Computed values

compound	symmetry	functional	volume [Å^3/atom]	experiment
SrMn6PdO12	Immm	r2SCAN	10.7	-
Nb4Co8Al3Si	P4/mmm	r2SCAN	12.9	-
RbGaF4	P4/mbm	HSEsol	14.5	-
Li4LaMg4Al4	I4/mmm	PBE	19.6	-
Pb2TiTcO6	Fm-3m	r2SCAN+rVV10	12.3	-
WOCl3	P-42_1m	r2SCAN	23.5	-
U6C5As3	C2/m	r2SCAN	18.4	-
BeZnB6	R-3m	PBE	9.1	-
PbBiO2I	P21/m	r2SCAN	24.9	-
Cr2VO5	C2/c	r2SCAN	9.9	-
AcMn2As2	I4/mmm	r2SCAN	21.6	-
MnO2	R-3m	PBE	12.9	MnO2 (P42/mnm): volume = 9.26 Å³/atom (diffraction)